Hf2TiSnTe2S6 [Pm] was studied in SevenNet-l3i5 (machine-learned potential) (remark: doubtful: it includes the strain energy of another functional's geometry), where its formation energy equals -1.1 eV/atom. Within HSE06, Zn4S3Te(11-20) surface [R3m] (7.8-Å-thick slab) is found to have an electron affinity of 3.2 eV. Mn2Pd3Cu [P4/mmm] was studied in N12 (remark: not the ground state), where its magnetic moment equals 1.4 μB/atom. Lu substituting for Sc (14-fold site) in Sc4PtPd2Zn [R-3m] (1 in 16) was studied in r²SCAN, where its density of states within about 0.4 eV of the Fermi level equals 0.649 states/eV per atom. Within PBEsol, a film, in (100) orientation, of Co3PtPd2 (thickness t ≈ 11 Å (ordered-cell indices), Ir substitution at the outermost Pd sites) is found to have a magnetic moment of 1.2 μB/atom. Palladium-site cobalt in Pd3In [Pm-3m] (site fraction 1/24) was studied in r²SCAN, where its substitution energy equals 0.6 eV. Cu2HgSnS4 [I-42m] was studied in HSE06, where its computed widest gap near the Fermi level equals 0.731 eV and its computed gap between filled and empty levels equals 0.731 eV. In the lab, it shows a band gap of 0.9 eV (powder, diffuse reflectance). Within PBEsol, CuHgO2(010) surface [C2/m] (7.5-Å-thick slab) is found to have a work function of 5.1 eV. Within PBEsol, Cs2Cd2SPo2(010) surface [C2/m] (4.7-Å-thick slab) is found to have an ionization potential of 4.6 eV. InSnBi(11-20) surface [P3m1] (5.1-Å-thick slab) was studied in TM, where its computed band gap equals 0.0 eV. Within r2SCAN+D3(BJ), the neutral xenon interstitial in CsCdVCl6 [P312] (calculated in a cell of 27 atoms) is found to have a net spin moment of the cell of 6 μB and a largest spin moment on one atom of 1.812 μB. Within r²SCAN, platinum-site antimony (10-fold site) in Pt2Ge [P31m] (site fraction 1/18) is found to have a substitution energy of 1.0 eV. BaPtZn(11-20) surface [P-6m2] (13.2-Å-thick slab) was studied in r²SCAN, where its mean distance to the nearest neighbour equals 2.763 Å, its distance between the film's outermost nuclei equals 11.08 Å and its shortest distance between two atoms equals 2.455 Å. Zinc-site mercury in KZnP [P-6m2] (Hg doping level: 7.14%) was studied in LDA, where its computed widest gap near the Fermi level equals 0.542 eV and its computed gap between filled and empty levels equals 0.542 eV. Copper-site nickel in Sr2Cu2CoO2S2 [I4/mmm] (site fraction 1/8) was studied in vdW-DF2, where its density of states within about 0.4 eV of the Fermi level equals 0.477 states/eV per atom, its spin polarisation near the Fermi level equals -58.28 %, its net spin moment of the cell equals 6.03 μB and its largest spin moment on one atom equals 1.105 μB. Mo4Cr2S4AsSe7 [Pm] (small pair separation) was studied in r2SCAN+rVV10, where its shortest distance between the two As atoms equals 3.299 Å. Within mTASK, a neutral vacant lanthanum site (14-fold site) in La5Ag2In [I4/mcm] (calculated in a cell of 32 atoms) is found to have a density of states within about 0.4 eV of the Fermi level of 0.963 states/eV per atom. LiCoPO4 [C2/c] was studied in PBEsol+DMFT, where its largest lasting moment of a d shell in the paramagnet equals 2.886 μB and its largest instantaneous moment of a d shell equals 2.905 μB. Na2US3(010) surface [C2/m] (17.8-Å-thick slab) was studied in PBEsol, where its largest spin moment on one atom equals 1.927 μB. A neutral vacant titanium site (site 1 of 2) in Nb2Ti3C5 [R-3m] (relative to the pure elements, supercell of 40 atoms) was studied in MACE-MPA-0 (machine-learned potential) (remark: doubtful: the cell's symmetry or starting geometry may have kept it from a lower structure), where its formation energy equals 7.0 eV. A neutral vacant zinc site in Zr3Pd2Zn [P4mm] (calculated in a cell of 24 atoms) was studied in r2SCAN+SOC, where its density of states within about 0.4 eV of the Fermi level equals 0.804 states/eV per atom. Within BLYP, neutral iridium on the silicon site in TaIrSi [Pnma] (relative to the pure elements, supercell of 24 atoms) (remark: doubtful: it includes the strain energy of another functional's geometry) is found to have a formation energy of 2.1 eV. Pd substituting for Pt in Ti3Pt [Pm-3n] (1 in 8) was studied in PBEsol, where its substitution energy equals 1.2 eV. Within revTPSS, Pb5SSe2Te2 [C2/m] (remark: doubtful) is found to have an electron effective mass of 0.15 m_e.